DFT results

With r2SCAN, we obtain for Rb₂ZnAlF₇ (Imma) a formation energy per atom of -3.25 eV atom⁻¹.
With r²SCAN+rVV10, we obtain for Th₂Ag (I4/mcm) an average volume per atom of 27.5 Å³ per atom. As measured, Th2Ag (I4/mcm) has a volume of 28.06 Å³/atom (diffraction).
Calculations on Mn₃Co₄Ge (Im3̄m) with r2SCAN yield a max. atomic moment of 3.10 μB, a magnetic polarization J of 1.65 T, a magnitude of the spin polarisation P at the Fermi energy of 93 % and an E(lowest non-FM order) − E(FM) of 80 meV per magnetic atom.
With r2SCAN, we obtain for Ni₃ZnGa₃ (Ia3̄d) a formation energy per atom of -0.39 eV atom⁻¹.
Calculations on a neutral Pt vacancy (V_{Pt}) in Sc₄PtTe (P2₁/m) (Pt-rich) with r2SCAN yield a ΔEf of 3.63 eV.
Calculations on a (1 1 1)-oriented surface of Tl₃LaO₆ (Ia3̄) with r2SCAN yield a surface energy per unit area of 0.57 J/m^2.
Calculations on a (1 1 0)-oriented surface of Mn₁₅Ni₁₆Ru (Fm3̄m) with r2SCAN yield a surface energy per unit area of 1.99 J/m^2.
With r²SCAN+rVV10, we obtain for the (101) surface of Hg8Cd3MnTe12 (P1) a surface energy per unit area of 0.35 J/m^2.